Computed values

formula	symmetry	case	expt.	functional	volume per atom [Å³/atom]
rock-salt PbSe	Fm-3m	-	volume 28.71 Å³/atom (diffraction)	DFT-PBE	30.0
MgPb2TeO6	Fm-3m, cubic	-	volume 12.72 Å³/atom (diffraction)	LAK	13.0
ZrTiC2	Pmmn	-	-	optB88-vdW	11.6
hexagonal diamond silicon	-	-	Si (Fd-3m): volume 20.02 Å³/atom (298 K, diffraction)	MACE-MPA-0 (machine-learned potential)	20.6
ZrTa4C5	R-3m	-1% biaxial strain in the (0001) plane	-	DFT-PBE	11.4
Cs2TaNbO6	Pmm2, orthorhombic	ε_biax = -1.2% in the (001) plane	-	DFT-PBE	18.4
Ta3Nb3C4	P3m1, trigonal	-	-	DFT-PBE	12.9
GePb5C5Sn	Cm, monoclinic	-	-	MACE-MPA-0 (machine-learned potential)	20.2